Formula	Space group	Case	Theory	Remark	Atomic volume [Å³/atom]	measured
tetragonal CHN	-	at 2 GPa	vdW-DF-cx	-	10.7	-
Ag3BrI2	Imm2	-	PET-OMAD-S (machine-learned potential)	-	32.1	-
h-Fe3O4	Cmcm, no. 63	at 15 GPa	r2SCAN	not the ground state	9.2	Fe3O4 (Fd-3m) at ambient pressure: volume 10.50 Å³/atom (diffraction)
tetragonal Ru5CoAl4	P4/mmm, no. 123	-	PBEsol	-	12.9	-
tetragonal Nb5CrMn4	P4/mmm, no. 123	-	PET-OMat-S (machine-learned potential)	-	14.6	-
hexagonal Cr3Ge	P63/mmc, no. 194	-	PBEsol	-	11.8	-
monoclinic PbSn4Se5	C2/m, no. 12	-1.2% biaxial strain in the (001) plane	PBEsol	-	26.3	-
tetragonal ZrNb2Mn	P4/mmm, no. 123	+3% uniaxial strain along [110]	vdW-DF2	-	18.5	-